Computed values

Within HISS+SOC, Ta₈Ru₃Zn (#123) (4 GPa) is found to have a calculated band gap of 0.00 eV. Within GGA-PBEsol, SrPtGe₃ (#107) ((001) biaxial strain, ε = -4.5%) is found to have a calculated band gap of 0.00 eV. Experimentally, unstrained SrPtGe3 (BaNiSn3 type, I4mm) has a band gap of 0 eV (a metal, no gap). Pd₅Ag (#12) was studied in optB88-vdW, where its calculated band gap equals 0.00 eV. Within r²SCAN, Ti₅Mo₄ (#164) (+2.4% biaxial (101̄0) strain at constant perpendicular cell length) is found to have a calculated band gap of 0.00 eV. Ga₂NSb (#156) ([11̄00]–[0001] shear strain: +4.5%) was studied in GGA-PBEsol, where its calculated band gap equals 0.00 eV. Within GGA-PBEsol, AgCuZnGeTe₄ (#82) is found to have a calculated band gap of 0.00 eV. Mn₆BSi₂ (#189) (spin-paired calculation) was studied in SCAN, where its calculated band gap equals 0.00 eV. SnTiO₃ (#38) (fixed GeTiO₃ cell) was studied in r²SCAN, where its calculated band gap equals 1.32 eV. Measurements on unstrained SnTiO3 (R-3) find a band gap of 1.82 eV (powder, diffuse reflectance). Within HISS, C₄H₇I₂NS₂ (#9) (10 GPa) is found to have a calculated band gap of 3.46 eV. Within HSE06, CdHg₂ZnTe₄ (#160) (fixed MgHg₂ZnTe₄ cell) is found to have a calculated band gap of 0.73 eV. Ti₂V₄Pd₃ (#42) ([010]–[001] shear strain: +1.5%) was studied in GGA-PBEsol, where its calculated band gap equals 0.00 eV. hexagonal diamond Si (P63/mmc) was studied in GW (G₀W₀@PBE), where its calculated band gap equals 0.99 eV. Measurements on it find a band gap of 1.2 eV (4-layer polytype, optical transmission). Within DD-PBE0, AgAlGeO₄ (#82) is found to have a calculated band gap of 3.29 eV. BaLa₂Co (#166) was studied in HSE06, where its calculated band gap equals 0.00 eV. Nb₇Ir (#166) was studied in vdW-DF2, where its calculated band gap equals 0.00 eV. Within WC, Ta₄Zr (#87) is found to have a calculated band gap of 0.00 eV. Ni₈B₃C (#89) ((110) biaxial strain, ε = -1.2%) was studied in MS-B86bl, where its calculated band gap equals 0.00 eV. K2CaPbCl6 (Fm-3m) was studied in HSE06, where its calculated band gap equals 5.19 eV. Within GGA-PBEsol, Ti₂MoGe₂Si₄ (#21) ((100) biaxial strain, ε = +0.75%) is found to have a calculated band gap of 0.00 eV. Within SCAN+rVV10, Rb₂PbF₂I₄ (#139) (fixed Cs₂PbF₂I₄ cell) is found to have a calculated band gap of 0.67 eV. Hf₂SnS₄Se₂ (#156) was studied in r2SCAN+D3(BJ), where its calculated band gap equals 0.90 eV. Ac2SiI2 (P-3m1) (+1% biaxial strain in the (0001) plane) was studied in rev-vdW-DF2, where its calculated band gap equals 0.34 eV. PdPt₂NiGe₂ (#156) (uniaxial ε_[11̄00] = +3%, ε_⊥ = 0) was studied in LDA, where its calculated band gap equals 0.00 eV. SnZnSe₂ (#156) was studied in B1WC, where its calculated band gap equals 0.95 eV. Within GGA-PBEsol, Y₃CoAlS₇ (#173) is found to have a calculated band gap of 0.00 eV. Within r2SCAN-L, LiYbSn (#187) (remark: 4f levels left out) is found to have a calculated band gap of 0.00 eV. Within HSE12, SrCuZnGe₂ (#119) is found to have a calculated band gap of 0.00 eV. LuBiO₄ (#14) (uniaxial ε_[001] = +1%, ε_⊥ = 0) was studied in r²SCAN, where its calculated band gap equals 1.13 eV. Within HSE06, Y₄CoRh₅Sn₄ (#6) is found to have a calculated band gap of 0.00 eV. Within GGA-PBEsol, InGa6P5As2 (R3m) is found to have a calculated band gap of 0.38 eV. BaSrSc₂F₁₀ (#5) was studied in sX-LDA, where its calculated band gap equals 9.10 eV. C10H5Cl2NO2 (P-1) (at 1 GPa) was studied in GW (G₀W₀@r2SCAN), where its calculated band gap equals 4.98 eV.